{"compound": "YTh", "space_group": "R-3m, rhombohedral", "method": "r²SCAN", "crystal density [g/cm³]": 8.28, "signed distance to the hull of all other phases (positive above) [meV/atom]": 57, "E_coh [eV atom⁻¹]": 4.97, "total density of states (TDOS) at EF [per eV per atom]": 1.43}
{"compound": "Li2TiN2", "space_group": "P-3m1, trigonal", "method": "optB86b-vdW", "average volume per atom [A^3/atom]": 8.8}
{"compound": "BiTiSbO6", "space_group": "P-31c", "method": "r²SCAN", "average volume per atom [A^3/atom]": 13.1}
{"compound": "KI", "space_group": "P63/mmc, hexagonal", "method": "r²SCAN", "calculated electronic band gap [eV]": 4.35, "measured": "KI (rocksalt, Fm-3m): band gap 6.2 eV"}
{"compound": "YNi2In3Te2", "space_group": "P-3m1, trigonal", "method": "the learned potential PET-OMATPES, at its own relaxed structure and not DFT's", "volume after relaxation with a machine learning potential [A^3/atom]": 24.41, "formation energy ΔEf with structures relaxed and evaluated by a machine-learned interatomic potential [eV atom⁻¹]": -0.462, "ML-potential decomposition energy (negative if stable, all structures relaxed with the same potential) [meV/atom]": 251}
{"compound": "Ca2InS2Br3", "space_group": "C2/m, monoclinic", "method": "r2SCAN+rVV10", "splitting between the top two valence bands at the VBM [eV]": 0.24, "smallest splitting between the lowest and next conduction bands near the conduction band minimum [eV]": 0.61, "minimum VB1–VB2 splitting over states near the VBM [eV]": 0.22, "conduction-band effective mass in the lightest intralayer direction [m_0]": 0.21, "intralayer anisotropy factor of me* (largest/smallest)": 25.5}
{"compound": "Li2ZnTeS", "space_group": "P3m1, trigonal", "method": "r²SCAN", "magnetization M [μ_B/atom]": 0.00}
{"compound": "SrTa2N4", "space_group": "Cmcm, orthorhombic", "method": "r2SCAN, averaged at 300 K", "average effective mass of holes [m_0]": 0.98}